First-principles data

With r2SCAN+U, we obtain for Mg1 Mn1 O8 Se2 [I-4m2] an average QTAIM charge of Mg of 1.81 e, an average QTAIM charge of Mn of 1.66 e, an average QTAIM charge of Se of 2.99 e and an average QTAIM charge of O of -1.18 e.
With DFT (r2SCAN), we obtain for LaCoS3 [Pnma] an electron mass parallel to the b-axis of 0.84 m_0, an effective mass of electrons along the crystallographic c axis of 1.4 m_0 and an electron mass parallel to the a-axis of 2.0 m_0.
Calculations on C4H8CuN2O4 [P2_1/c] with r2SCAN+rVV10 yield a cell volume per atom of 8 Å³/atom. As measured, it has a volume of 8.43 Å³/atom (298 K, diffraction).
Calculations on strontium cobalt tantalum oxide (Sr4CoTaO8) [Cmmm] with r2SCAN+U yield a shear modulus G of 84.4 GPa, an E-modulus of 211 GPa, a Poisson's ratio ν of 0.25, a theoretical density of 6.34 g/cc, a hydrostatic bulk modulus of 141 GPa and a universal anisotropy index (5G_V/GR + KV/KR − 6) of 0.14.
Calculations on As4 Ni1 Pd3 Ti1 Zr2 [Pm] with DFT (r2SCAN) yield a Zr 4d PDOS at EF (states/eV/Zr atom) of 0.34, a Ti 3d PDOS at EF (states/eV/Ti atom) of 0.44, a Ni 3d PDOS at EF (states/eV/Ni atom) of 0.22, a Pd 4d PDOS at EF (states/eV/Pd atom) of 0.080, an As 4s PDOS at EF (states/eV/As atom) of 0.005 and an As 4p PDOS at EF (states/eV/As atom) of 0.070.
Calculations on B8 Si2 Y5 [P4/mbm] with DFT (r2SCAN) yield a 4d-projected electron count per Y site in the occupied bands of 2.0, an yttrium 4d band centre (filled states only, Fermi level at zero) of -2.79 eV, a 3p-projected electron count per Si site in the occupied bands of 3.1, a silicon 3p band centre (filled states only, Fermi level at zero) of -2.42 eV, a 2p-projected electron count per B site in the occupied bands of 2.4 and a boron 2p band centre (filled states only, Fermi level at zero) of -4.68 eV.
With DFT (r2SCAN), we obtain for strontium yttrium boride (SrYB12) [P4/mmm] an Im ε_inter at ħω = 3 eV of 4.8 and an Im ε_inter at ħω = 5 eV of 8.7.
With r2SCAN+rVV10, we obtain for nickel iridium selenide (Ni5IrSe12) [C2/m] a distance between the nearest nickel and selenium atoms of 2.37 angstrom and a distance between the nearest iridium and selenium atoms of 2.47 angstrom.